First-principles data

- BiCl6CuTl [C2]: r2SCANh computed widest gap near the Fermi level 2.409 eV, computed gap between filled and empty levels 1.803 eV, largest spin moment on one atom 0.625 μB
- Al2CaO4 [P21/m], Ca-site K, 1/4 substitution: WC (remark: doubtful: the moment doesn't fit the electron count, so bands are partly filled on this k-mesh) computed widest gap near the Fermi level 5.104 eV, computed gap between filled and empty levels 0.000 eV
- Se2Si [Ibam]: rVV10 (remark: doubtful: it relaxed to a cell whose proportions differ from the given one's by over 8%) computed widest gap near the Fermi level 1.285 eV, computed gap between filled and empty levels 1.285 eV; vs measured: Se2Si (phase not stated): band gap = 2.4 eV
- CeN2Sr [R-3m], neutral H interstitial, cell size N_atoms = 28: HSE06 hybrid DFT computed widest gap near the Fermi level 2.008 eV, computed gap between filled and empty levels 0.000 eV
- Ba3SrNb2O9 [P-3m1], H substituting for O (6-fold site), 1 in 18: mBEEF computed widest gap near the Fermi level 3.208 eV, computed gap between filled and empty levels 0.000 eV
- N8NbO4Si7 [P1], closely spaced impurity pair: HISS (remark: doubtful) computed widest gap near the Fermi level 2.555 eV
- MgHgSe2 [Pmn21], Cl substituting for Se (next to 1 Hg and 3 Mg), 1 in 16: vdW-DF computed widest gap near the Fermi level 0.631 eV, computed gap between filled and empty levels 0.000 eV
- ordered Li3As0.5Sb0.5 [P-6m2]: DFT (PBEsol) computed widest gap near the Fermi level 0.345 eV, computed gap between filled and empty levels 0.345 eV
- Ga3AlAs4 [P-4m2], Si substituting for Ga (site 1 of 2), 8.33% Si: HSE06 hybrid DFT (remark: doubtful: differences from other cells or methods may come from unequal k-meshes, smearings or other settings) computed widest gap near the Fermi level 1.422 eV; vs measured: Ga0.75Al0.25As (alloy, F-43m): band gap = 1.81 eV (film, 300 K, direct, reflectivity)
- monoclinic BaCO3: r2SCAN meta-GGA computed widest gap near the Fermi level 5.013 eV, computed gap between filled and empty levels 5.013 eV
- rhombohedral Al4C3, Al-site Mn (site 2 of 2), 1/16 substitution: HSE06 hybrid DFT computed widest gap near the Fermi level 1.107 eV, computed gap between filled and empty levels 0.000 eV, net spin moment of the cell 4 μB, largest spin moment on one atom 3.980 μB; vs measured: undoped Al4C3 (R-3m): band gap = 2.3 eV (single crystal, optical absorption)
- Ga2Te5 [I4/m], Te-site Ca (3-fold site), 1/20 substitution: DFT-LDA computed widest gap near the Fermi level 0.695 eV, computed gap between filled and empty levels 0.695 eV; vs measured: Ga2Te5 (I4/m): smallest direct gap = 1.36 eV (film, optical absorption corrected for scattering)
- ordered AgInS0.5Te1.5 [C2], S-site Cl, 1/4 substitution: r2SCAN meta-GGA computed widest gap near the Fermi level 0.557 eV, computed gap between filled and empty levels 0.000 eV
- orthorhombic CaO3Ti [Pnma], Ti-site Zr, 1/8 substitution: HSE06 hybrid DFT computed widest gap near the Fermi level 4.016 eV, computed gap between filled and empty levels 4.016 eV; vs measured: undoped CaO3Ti (Pnma): band gap = 3.51 eV (powder, 295 K, UV-vis)
- BiBr6InRb2 [R3]: r2SCAN meta-GGA computed widest gap near the Fermi level 1.701 eV, computed gap between filled and empty levels 1.701 eV
- chalcopyrite MgSiAs2 [I-42d], Bi substituting for Mg, 1 in 16: SCAN computed widest gap near the Fermi level 0.704 eV, computed gap between filled and empty levels 0.000 eV; vs measured: undoped MgSiAs2 (I-42d): optical gap = 1.83 eV (at an unstated temperature)